Simulation summary

PBE+U predicts that Cs4Mn3ZnF12 (cesium manganese zinc fluoride) [R-3m] has a magnetic moment per atom of 0.25 μ_B/atom.

DFT (PBE) predicts that MgSc2V2Cd intermetallic [Cmmm] (+0.8% biaxial strain in the (001) plane) has a computed band gap of 0.00 eV.

DFT-LDA gives Sn2Ga2S5 (tin gallium sulfide) [P-3m1] an average volume per atom of 19.9 A^3/atom. Experimentally, Sn2Ga2S5 (Pna21) has a volume of 23.33 Å³/atom (diffraction).

DFT (PBEsol) gives 15R-zinc sulfide a ΔE_f of -0.82 eV per atom. In experiments on ZnS (sphalerite, F-43m), the formation enthalpy is -206 kJ/mol (298 K).